crystal; symmetry; case; theory; remark; result; experiment
K3Cd2Cl7; #139; using the Rb3Cd2Cl7 cell parameters; HSE06; -; "mean distance to the nearest neighbour 2.807 Å; mean distance from the K site to its first shell of neighbours 3.612 Å"; -
Ga2AlSb3; #20; -; LDA; -; energy of formation -0.2 eV per atom; -
BaSrICl3; #160; -; r2SCAN; -; static permittivity 7; -
Ag2BiGaSe4; #82; -; PET-MAD-S 1.6 (machine-learned potential); -; energy of formation -0.3 eV per atom; -
In5Ga2P5As2; #160; biaxial ε∥ = -1.5%, (0001) plane; PBEsol; -; lowest optical phonon at the zone centre (negative if imaginary) 28.93 cm⁻¹; -
Sr2Al2Si2PN5; P1; -; r2SCAN; without LO-TO splitting; top optical phonon 967 cm⁻¹; -
AgTeO; #1; biaxial ε∥ = -1%, (001) plane; r2SCAN; -; static permittivity 15; -
ordered AgI0.75Cl0.25; #221; -; r2SCAN; -; computed band gap 0.7 eV; -
Ti3Zn; #139; -; BEEF-vdW; without LO-TO splitting; top optical phonon 270 cm⁻¹; -
In4Al2P3Sb3; P3m1; -; PBEsol; without LO-TO splitting; top optical phonon 420 cm⁻¹; -
CoPt3; #12; biaxial ε∥ = +2.4%, (001) plane; r2SCAN; -; net moment 0.8 μB per atom; unstrained Co0.25Pt0.75 (Pm-3m): saturation moment per atom 0.61 μB
tungstenite (tungsten(IV) sulfide); #194; under 1.5 GPa pressure; rev-vdW-DF2; -; volume 17 Å³ per atom; WS2 (P63/mmc) at ambient pressure: volume 17.68 Å³/atom (diffraction)